HfSSe (P3m1), 2D sheet, 3 ML by LDA (remark: doubtful) → ionization potential 5.84 eV
HfTaC2 (R-3m), (11-20) surface, 9.6 Å film by PBE → density of states within about 0.2 eV of the Fermi energy 0.360 states/eV per atom
(110)-oriented chalcopyrite GaCuSe2 surface, 7.9 Å thick by PBEsol → electron affinity 4.07 eV [experiment: GaCuSe2 (I-42d): electron affinity = 4 eV]
PbSiGe2 (P3m1), neutral Si-on-Ge antisite (next to 3 Ge and 1 Pb), 32-atom cell, from the pure elements by PET-MAD-S 1.6 (machine-learned potential) → formation energy E_f 0.23 eV
AlGa4As5 (I-4), neutral Al monovacancy, 40 atoms/cell by PBEsol → average outward displacement of the defect's nearest neighbors -0.313 angstrom, maximum host-atom displacement Δr_max 0.314 angstrom
(11-20)-oriented CoAgO2 surface (R-3m), 8.5 Å thick by PBEsol → ionization potential 4.50 eV
(100)-oriented AlYLiSi2 surface (Imm2), 4.0 Å thick by PBEsol → E_vac − E_F 3.45 eV
Ca2AuN (Cmcm) by PBEsol → a-axis length 3.487 angstrom, unit cell dimension b 17.99 angstrom, length of lattice vector c 4.878 angstrom, volumetric mass density 6.320 g/cm3, ⟨d_NN⟩ 2.492 angstrom, average nearest-neighbor distance around Au (CN = 13) 3.250 angstrom [experiment: a = 3.581, b = 18.064, c = 4.919 Å (diffraction, on the paper's own axes)]
(11-20)-oriented GaInAs2 surface (P3m1), 10.4 Å thick by r2SCAN0 → calculated bandgap 2.43 eV [experiment: Ga0.5In0.5As (alloy): band gap = 0.8 eV (polycrystal, 100 K, direct, n = 5e16 to 2.5e18 cm-3, photoconductivity)]
orthorhombic PbO, Al substitutional on Pb, 1 out of 16 by PET-OMat-S (machine-learned potential) (remark: doubtful: it includes the strain energy of another functional's geometry) → substitutional energy -2.33 eV
Al4Ga4As3Sb5 (P1), neutral Ga monovacancy (site 2 of 4), 32 atoms per supercell, pure elements as reference by PW91 (remark: doubtful: it includes the strain energy of another functional's geometry) → formation energy E_f 2.40 eV
TiCo, (110) surface slab, approximately 8 Å thick, with Pt on the outermost Ti sites by PBE → ⟨d_NN⟩ 2.519 angstrom, thickness between the outermost atoms 6.419 angstrom, substituent–host nearest-neighbor distance in the film 2.579 angstrom
(11-20)-oriented ferroelectric NbLiO3 surface, 5.2 Å thick by PBE → electron affinity 2.77 eV [experiment: NbLiO3 (R3c): electron affinity = 1.5 eV]
CuAg3I4 (P-43m) by MACE-MPA-0 (machine-learned potential) → E_form -0.37 eV atom⁻¹
CdMg5O6 (C2/m) by MACE-MPA-0 (machine-learned potential) → volume per atom 10.3 Å3/atom
Na2BrF (P4/mmm) by revPBE → Hill-averaged shear modulus G_H 13.11 GPa, isotropic Young's modulus in the Voigt–Reuss–Hill (VRH) scheme 32.53 GPa, ΔE_mix vs. Fm-3m NaF and Fm-3m NaBr 176.2 meV/atom, ν_VRH 0.241, polycrystalline longitudinal elastic wave velocity v_l 3.832 km/s, polycrystalline transverse sound velocity 2.239 km/s